Simulation summary

At the MACE-MPA-0 (machine-learned potential) level, InGa2AlSb4 (I-4) shows a bulk modulus of 48 GPa. At the optB88-vdW level, Cr4CP3 (C2) (12 GPa) shows a calculated band gap of 0.00 eV. According to PBEsol+D3(BJ), Ga6N3P2As (Pmm2) has a density of states within about 0.4 eV of the Fermi level of 0.062 states/eV per atom. According to HSE06, TiSn3S7Se (R3m) (+2% uniaxial strain along [0001]) has a mean transverse strain of -0.404 %. According to r2SCAN+SOC, SrPdCuAsSb (P4/nmm) has a volume of 21.1 Å³ per atom. At the optB88-vdW+SOC level, AlCu5 (P2/m) shows a density of states within about 0.2 eV of the Fermi level of 0.271 states/eV per atom. According to DD-r2SCANH, CsHTe (P21/m) has a calculated smallest direct gap of 4.479 eV. According to PBEsol, NbW4Mo5 (P4/mmm) (+1% uniaxial strain parallel to [001]) has a volume of 15.7 Å³ per atom. At the r2SCAN level, Nb3B4 (Immm) (+2.4% uniaxial strain along [100]) shows a calculated band gap of 0.00 eV. When unstrained Nb3B4 (Immm) is measured, the band gap is 0 eV (metallic, no gap). According to r2SCAN, ordered Ta0.625Nb0.375 (P4/mmm) has a density of states within about 0.2 eV of the Fermi level of 1.391 states/eV per atom. According to PBEsol, AuCu I ((100) in-plane biaxial strain of -1.5%) has a volume of 14.1 Å³ per atom. In experiments on unstrained AuCu (P4/mmm), the volume is 14.39 Å³/atom (diffraction). At the PBEsol+DMFT level, ReMn2Ga (Fm-3m) shows a largest lasting moment of a d shell in the paramagnet of 0.300 μB, a largest instantaneous moment of a d shell of 1.968 μB and a mass enhancement of the quasiparticles of 1.390. According to optB86b-vdW, TaNb2Ni2Al7 (Cm) (+3% uniaxial deformation along [010], cell otherwise fixed) has a density of states within about 0.4 eV of the Fermi level of 0.642 states/eV per atom. At the rVV10 level, C12H12N2Se2 (P-1) (at 3 GPa) shows a volume of 9.2 Å³ per atom. According to rev-vdW-DF2, FeCl2F6 (R-3) (4.5 GPa) has a volume of 12.9 Å³ per atom. According to r2SCAN, TiNbCu4Al2 (P4/mmm) (+2% biaxial strain parallel to (001), zero out-of-plane strain) (remark: doubtful) has a magnetic moment of 0.17 μB per atom. According to LDA, V3ZrS8 (R-3m) has a magnetic moment of 0.14 μB per atom. At the HSE06 level, GaB5N3P3 (Cm) shows a calculated band gap of 0.00 eV. According to PBEsol, InAlPAs (P3m1) has a volume of 24.0 Å³ per atom. According to r2SCAN, Eu2PBr (R-3m) (-1% uniaxial strain parallel to [11-20]) has a magnetic moment of 3.49 μB per atom. At the PBEsol level, Sn2Te3 (R-3m) (fixed Pt2Te3 cell) (remark: doubtful) shows a density of states within about 0.2 eV of the Fermi level of 0.370 states/eV per atom. According to WC, 3C-SiC (F-43m) has a formation energy of -0.26 eV per atom. Experimentally, it has a formation enthalpy of -65.3 kJ/mol, or -0.338 eV/atom (cubic, beta, 298.15 K). At the PET-OMAD-S (machine-learned potential) level, In2AlPAs2 (Pm) shows a volume of 25.4 Å³ per atom. According to PBEsol, SrCaS2O8 (R-3) (-1.6% uniaxial strain parallel to [0001]) has a calculated smallest direct gap of 6.116 eV.